Computed values

With r²SCAN, we obtain for PdNb3 in Pm-3n, #223 (at the lattice parameters of V3Pd) a density of states within about 0.2 eV of the Fermi level of 0.869 states/eV per atom.

With rSCAN, we obtain for Ag2BeI3Br in Cm, #8 (remark: doubtful: it includes the strain energy of another functional's geometry) a formation energy of -0.65 eV per atom.

Calculations on Ga3Cu2Sr in P6/mmm, #191 with PET-OMat-S (machine-learned potential) yield an elastic constant C44 of 42.93 GPa, a Poisson's ratio (Hill average) of 0.269, a longitudinal speed of sound in a polycrystal of 4.151 km/s, a transverse speed of sound in a polycrystal of 2.332 km/s and an elastic Debye temperature of 294.1 K.

With PET-MAD-S 1.6 (machine-learned potential), we obtain for MgSb2 in Immm (remark: without LO-TO splitting) a highest zone-center phonon frequency of 184 cm⁻¹.

Calculations on monoclinic gallium(II) telluride in C2/m, #12 with HSE06+D3(BJ) yield a lowest optical phonon at the zone centre (negative if imaginary) of 41.64 cm⁻¹.

With GGA-PBEsol, we obtain for Cu2BeGeTe4 in I-4, #82 a shear modulus (Hill average) of 28.95 GPa, a Young's modulus (Hill average) of 74.61 GPa, an elastic constant C11 of 85.22 GPa, an elastic constant C12 of 46.90 GPa, an elastic constant C13 of 45.64 GPa and an elastic constant C33 of 82.99 GPa.

Calculations on MgCaTe2 in R-3m, #166 with TASK yield a mean electron effective mass of 0.39 electron masses.

When IrTi (P4/mmm) is measured, the volume is 14.74 Å³/atom (diffraction). With HSE06, we obtain for IrTi in Cmmm, #65 a volume of 14.7 Å³ per atom.

Calculations on AlSc6N7 in Immm, #71 with HSE12s yield a calculated band gap of 1.30 eV.

With r²SCAN, we obtain for TeO3 (tellurium(VI) oxide) in R-3c, #167 (biaxial ε∥ = -0.8%, (10-10) plane) a lowest optical phonon at the zone centre (negative if imaginary) of 225.5 cm⁻¹, a mean electronic relative permittivity of 4.501 and a long-wavelength refractive index (mean over directions) of 2.122.

With GGA-PBEsol, we obtain for AlNaRbCsH6 in F-43m, #216 (biaxial ε∥ = +0.5%, (001) plane) a static dielectric constant of 8.8.

With r²SCAN, we obtain for Ba4CuAu3 in P-6m2 a formation energy of -0.53 eV per atom.

With EAM (force field), we obtain for NiWTi2 in Fm-3m, #225 (+1% [001] uniaxial strain) a volume of 15.8 Å³ per atom.

With r²SCAN, we obtain for Ni3PdSi8 in Pm-3m a density of states within about 0.4 eV of the Fermi level of 0.259 states/eV per atom, a highest zone-centre vibration of the computed cell of 420.7 cm⁻¹ and an energy of mixing from NiSi2 and PdSi2 in the Fm-3m structure of 17.17 meV/atom.

Calculations on SrCs2F4 in I4/mmm, #139 (under 1 GPa) with r2SCAN+D4 yield a volume of 23.1 Å³ per atom.

Calculations on half-Heusler lanthanum platinum bismuthide with PET-OMAD-S (machine-learned potential) yield a shear modulus (Hill average) of 30.10 GPa, a Young's modulus (Hill average) of 79.77 GPa, an elastic constant C11 of 130.8 GPa, an elastic constant C12 of 48.50 GPa, an elastic constant C44 of 24.37 GPa and a Poisson's ratio (Hill average) of 0.325.